Simulation summary

indium nitride (InN) | GFN1-xTB (tight binding) | average volume per atom 17.4 Å^3/atom; vs experiment: volume 15.39 Å³/atom (diffraction)